{"formula": "YB6", "sg": "#221", "xc": "HISS", "electronic density of states near the Fermi level (within about 0.4 eV) [states/eV per atom]": 0.105}
{"formula": "La3TeO3", "sg": "#148", "xc": "SevenNet-l3i5 (machine-learned potential)", "V/N [Å3/atom]": 24.5}
{"formula": "Zr4Ag3Pt5Sn4", "sg": "P-43m", "xc": "DFT (PBEsol)", "V/N [Å3/atom]": 18.3}
{"formula": "Zr4VC4", "sg": "I4/m", "xc": "WC", "magnetic moment [μB per atom]": 0.06}
{"formula": "FeLiO2", "sg": "#141", "case": "FM configuration", "xc": "r2SCAN meta-GGA", "remark": "doubtful", "magnetic moment [μB per atom]": 1.24}
{"formula": "CSe2", "sg": "#136", "xc": "GLLB-SC", "calculated band gap [eV]": 3.65}
{"formula": "Ru6PdPtSi4", "sg": "#6", "xc": "r2SCAN meta-GGA", "mean first-shell distance at the Ru site [Å]": 2.704}
{"formula": "Zn2CaAs2", "sg": "#129", "xc": "DFT-LDA", "reflectance R at λ = 589 nm [%]": 49.54, "real part of the complex refractive index at 589 nm": 3.365, "k at 589 nm": 2.761, "real part of the complex refractive index at 193 nm": 1.247, "k at 193 nm": 2.020}
{"formula": "GeSi12C", "sg": "#160", "case": "+1% (0001) biaxial strain", "xc": "DFT (PBEsol)", "electronic density of states near the Fermi level (within about 0.4 eV) [states/eV per atom]": 0.071, "E_strained − E_unstrained [meV per atom]": 2.367, "⟨σ_∥⟩ (tension positive) [GPa]": 2.028}
{"formula": "Ga10Cu3FeBa2", "sg": "#8", "case": "at p = 5 GPa", "xc": "DFT-LDA", "electronic density of states near the Fermi level (within about 0.4 eV) [states/eV per atom]": 0.375}
{"formula": "Ir2PuSi2", "sg": "#129", "xc": "HSE06 hybrid DFT", "remark": "not the ground state", "calculated band gap [eV]": 0.00}
{"formula": "C4H12Br4FeAs", "sg": "#216", "case": "shear strain of +4.5% between the [001] and [110] directions", "xc": "revPBE0", "remark": "doubtful: the step to a band edge, which was taken from another method's bands, may not hold here", "calculated band gap [eV]": 3.94}
{"formula": "Sb4SeSTe4", "sg": "Pm", "xc": "r2SCAN+D3(BJ)", "hole conductivity effective mass (directional harmonic mean) [m_e]": 0.202}
{"formula": "GaFeMn2", "sg": "#123", "xc": "WC", "magnetic moment [μB per atom]": 1.40, "experimental value": "GaFeMn2 (tetragonal Heusler (D0_22-type), I4/mmm): saturation moment per atom 0.1775 μB (5 K, magnetometry)"}
{"formula": "FeSr2BaO5", "sg": "#71", "case": "alternating spin-up and spin-down (001) planes", "xc": "DFT (PBEsol)", "calculated band gap [eV]": 0.00}
{"formula": "Al2Ga2BAs5", "sg": "#160", "xc": "SevenNet-0 (machine-learned potential)", "C44 [GPa]": 26.01, "Poisson's ratio ν_H in the Hill approximation": 0.306, "estimated Vickers hardness (empirical correlation) [GPa]": 4.439, "v_L (polycrystal) [km/s]": 4.844, "isotropic aggregate V_S [km/s]": 2.562, "θ_D from elastic constants [K]": 306.8}
{"formula": "CO2", "sg": "#136", "case": "at p = 2 GPa", "xc": "TASK", "calculated minimum direct energy gap [eV]": 9.353}
{"formula": "Ni2CoFe", "sg": "#47", "xc": "DFT (PBEsol)", "electronic density of states near the Fermi level (within about 0.2 eV) [states/eV per atom]": 0.865, "average Fermi velocity [10⁵ m/s]": 2.924, "spin polarization near the Fermi level [%]": -63.99, "maximum local spin moment [μ_B]": 2.603}
{"formula": "LiNbO3-type MgTiO3", "sg": "R3c", "case": "-2% biaxial strain in the (0001) plane", "xc": "PET-MAD-S 1.6 (machine-learned potential)", "E_strained − E_unstrained [meV per atom]": 9.827, "⟨σ_∥⟩ (tension positive) [GPa]": -7.966}
{"formula": "HgSnS", "sg": "Cmcm", "xc": "MS-B86bl", "electronic density of states near the Fermi level (within about 0.2 eV) [states/eV per atom]": 0.081}
{"formula": "Ba2PBr", "sg": "#166", "xc": "DFT (PBEsol)", "remark": "without LO-TO splitting", "highest phonon wavenumber at q = 0 (without LO–TO splitting) [1/cm]": 214}
{"formula": "C16H10CdN4O2", "sg": "#2", "xc": "r2SCAN+D3(BJ)", "softest optical mode frequency at q = 0 (negative if unstable) [1/cm]": 19.71, "direction-averaged optical dielectric constant": 3.305, "direction-averaged n(0)": 1.818}
{"formula": "U3Si", "sg": "I4/mmm", "xc": "DFT (PBEsol)", "softest optical mode frequency at q = 0 (negative if unstable) [1/cm]": 28.94}
{"formula": "As4SnS8", "sg": "#216", "case": "at p = 4.5 GPa", "xc": "HSE06 hybrid DFT", "calculated band gap [eV]": 1.45}